Computed values

| formula | symmetry | system | experiment | theory | remark | average volume per atom [Å³ per atom] |
|---|---|---|---|---|---|---|
| SrAl2ZrO6 | R32 | - | - | LAK | - | 10.4 |
| TiFe3Ga2 | P4/mmm | - | - | r2SCAN | doubtful: it relaxed to a cell whose proportions differ from the given one's by over 8% | 13.2 |
| Ga2Al3N4P | I-4m2 | - | - | PET-OMAD-S (machine-learned potential) | - | 12.2 |
| Ca2MnI6 | R-3 | - | - | r²SCAN+rVV10 | - | 38.2 |
| BaSrTiRuO6 | F-43m | +4.5% uniaxial strain along [111] | - | PBEsol | - | 12.4 |
| CaAu4In2 | I4/mmm | - | - | r2SCAN | - | 20.8 |
| SnSi3C2Ge2 | Cm | at a pressure of 6 GPa | - | r2SCAN | - | 15.2 |
| Hf4Pd7Ge6 | Im-3m | at a pressure of 2.5 GPa | - | PET-OMat-S (machine-learned potential) | - | 16.6 |
| AgAlGeS4 | C2 | - | - | r2SCAN | - | 22.6 |
| In2Pb | Fm-3m | - | - | vdW-DF-cx | - | 32.7 |
| Mg5PdIn | P4/mmm | - | - | rSCAN | - | 21.0 |
| 1T-TiS2 | P-3m1 | +2% uniaxial strain along [0001] | unstrained TiS2 (P-3m1): volume 19.14 Å³/atom (diffraction) | GFN1-xTB (tight binding) | doubtful: it relaxed to a cell whose proportions differ from the given one's by over 8% | 17.6 |